With HSE06, we obtain for Pb3ZnSe2Te2 (space group Pmm2) (on the lattice of Hg3ZnSe2Te2) a calculated band gap E$_{g}$ of 0.00 eV.
Calculations on Hf$_{3}$Pd$_{2}$Al$_{3}$ (space group P-62m, no. 189) (-2% strain applied along the [1-100] axis) with r2SCAN+rVV10 yield a calculated band gap E$_{g}$ of 0.00 eV.
With r2SCAN+rVV10, we obtain for TiWSe4 (space group P2/m) a cell volume per atom of 21.1 Å3/atom.
Calculations on Li$_{2}$HCl (space group R-3m, no. 166) (under biaxial strain of +1% in the (0001) plane) with PET-OMat-S (machine-learned potential) yield a softest optical mode frequency at q = 0 (negative if unstable) of 161.6 cm-1.
With GGA-PBEsol, we obtain for GaAlPAs (space group P3m1, no. 156) (under biaxial strain of +3% in the (0001) plane) an electron effective mass of 0.08 m_e.
With r²SCAN, we obtain for VNi (space group P4/mmm) (+0.5% uniaxial strain along [001]) a density of states within about 0.2 eV of the Fermi energy of 0.869 states/eV per atom, an average Fermi velocity of 3.782 10⁵ m/s, a strain energy per atom of 0.206 meV atom⁻¹ and a stress along the uniaxial loading direction (positive for tension) of 1.409 GPa.
Calculations on ZnMg$_{4}$SeTe$_{4}$ (space group Imm2, no. 44) with r²SCAN yield a ΔE$_{f}$ of -1.02 eV/atom.
With HSE06, we obtain for SrRhO$_{6}$I (space group P312, no. 149) (remark: doubtful: two programs disagree under PBEsol) an a of 5.180 Å and a mean distance to the closest neighbouring atom of 1.969 Å.
With PET-OMat-S (machine-learned potential), we obtain for Co$_{3}$AlNi$_{4}$ (space group P2/m, no. 10) a softest optical mode frequency at q = 0 (negative if unstable) of 140.8 cm-1.
With r²SCAN, we obtain for LaCuSb2O7Cl (space group P4/mmm) a theoretical density of 5.572 g cm⁻³, a mean distance to the closest neighbouring atom of 2.057 Å, an a of 3.879 Å, a c-axis length of 11.76 Å and a ⟨d⟩ from the Sb site to its 6 NNs of 2.011 Å.
Calculations on MgAl$_{2}$Se$_{4}$ (space group R-3m, no. 166) with HSE06+D3(BJ) (remark: doubtful: it includes the strain energy of another functional's geometry) yield a ΔE$_{f}$ of -1.10 eV/atom.
Calculations on CaRhO6Br (space group P312) with HSE06 yield a cell volume per atom of 12.2 Å3/atom.
With r²SCAN, we obtain for Nb2O5 (space group Pmma) (-1% biaxial strain in the (001) plane) a distance from O to its farthest first-shell neighbor of 2.152 Å and a strain perpendicular to the (001) plane of 0.625 %.
Calculations on C$_{22}$H$_{17}$N (space group C2, no. 5) (pressure: 4 GPa) with HSE06+D3 yield a calculated minimum direct band gap of 3.572 eV.
With MACE-MPA-0 (machine-learned potential), we obtain for PbSnS$_{3}$ (space group P4/mbm, no. 127) a cell volume per atom of 24.6 Å3/atom.
Calculations on Ga4S4SeTe (space group C2/m) (at 12 GPa) with HSE06 yield a density of states within about 0.2 eV of the Fermi energy of 0.290 states/eV per atom.
With GGA-PBEsol, we obtain for MgTl$_{2}$P$_{2}$ (space group P6$_{3}$/mmc, no. 194) a cell volume per atom of 23.7 Å3/atom.
With PET-MAD-S 1.6 (machine-learned potential), we obtain for Ag$_{5}$Au$_{3}$ (space group P4/mmm, no. 123) a Hill-averaged shear modulus G$_{H}$ of 26.89 GPa, a VRH Young's modulus of 73.81 GPa, an elastic tensor component C$_{11}$ of 139.5 GPa, an elastic tensor component C$_{12}$ of 65.70 GPa, an elastic tensor component C$_{13}$ of 84.90 GPa and an elastic tensor component C$_{33}$ of 117.7 GPa.
With HSE03, we obtain for Ta$_{2}$WS$_{2}$Se$_{4}$ (space group P3m1, no. 156) a density of states within about 0.2 eV of the Fermi energy of 0.405 states/eV per atom.
Calculations on BaLaNiPO6 (space group Cm) with CHGNet 0.3.0 (machine-learned potential) yield a cell volume per atom of 11.7 Å3/atom.
With GGA-PBEsol, we obtain for Y$_{3}$MnO (space group P4/mbm, no. 127) a bulk modulus of 77 GPa.
With GGA-PBEsol, we obtain for Fe$_{6}$Co$_{3}$PdNi$_{2}$ (space group P4/mmm, no. 123) (remark: without LO-TO splitting) a maximum zone-center phonon frequency (no LO-TO splitting) of 268 cm-1.
Calculations on InGa$_{3}$N$_{4}$ (space group R3m, no. 160) with HSE06 yield a calculated minimum direct band gap of 1.706 eV. Measurements on In0.25Ga0.75N (alloy, wurtzite, P63mc) find a band gap of 2.71 eV (film, spectroscopic ellipsometry).
Calculations on Cd$_{2}$BiPO$_{6}$ (space group Cmc2$_{1}$, no. 36) with GGA-PBEsol yield a ΔE$_{f}$ of -1.69 eV/atom.